GeSb₂SeTe₃ (R3m), isolated sheet, 1L | r²SCAN (remark: doubtful: it includes the strain energy of another functional's geometry) | formation energy: -0.10 eV/atom
ZnAuGe₂ (Pmn2₁) | GGA-PBE | formation energy: 0.11 eV/atom
VCrB₄ (Immm) | MACE-MPA-0 (machine-learned potential) | formation energy: -0.53 eV/atom
Hf₂PS₂Cl (Pm), isolated sheet, 1L | SevenNet-l3i5+D3(BJ) (machine-learned potential) | formation energy: -1.34 eV/atom
Al₂InGaTe₄ (I222) | GGA-PBEsol | formation energy: -0.20 eV/atom
CdZnSeTe (R3m) | DFT-LDA | formation energy: -0.41 eV/atom
CdZn₃O₄ (Cm) | MACE-MPA-0 (machine-learned potential) | formation energy: -1.44 eV/atom
Sn₄Se₅S₃ (P1) | r²SCAN | formation energy: -0.41 eV/atom
palladium thiophosphate (Pd₃P₂S₈) (P-3m1), isolated sheet, 1L | r2SCAN+D3(BJ) | formation energy: -0.37 eV/atom
Ge₂SbAlSe₅ (P3m1) | DFT-LDA (remark: doubtful: it includes the strain energy of another functional's geometry) | formation energy: -0.37 eV/atom
1T-platinum ditelluride | MACE-MPA-0 (machine-learned potential) | formation energy: -0.44 eV/atom; vs experiment: formation enthalpy -14 kcal/mol (298 K)
molybdenum digermanide (MoGe₂) (Pnma) | GGA-PBEsol | formation energy: -0.26 eV/atom
Sc6TaNbO14 (C2) | r²SCAN | formation energy: -3.56 eV/atom
rhodium germanide (RhGe) (Pnma) | optB88-vdW (remark: doubtful: it includes the strain energy of another functional's geometry) | formation energy: -0.40 eV/atom; vs experiment: formation enthalpy -110 kJ/mol (by direct synthesis calorimetry)
HfZrTa₂Te₈ (P2/m) | DFT-LDA (remark: doubtful: it includes the strain energy of another functional's geometry) | formation energy: -0.57 eV/atom
Li₃Ga₂AlO₆ (C2/m) | GGA-PBE (remark: doubtful: it includes the strain energy of another functional's geometry) | formation energy: -2.18 eV/atom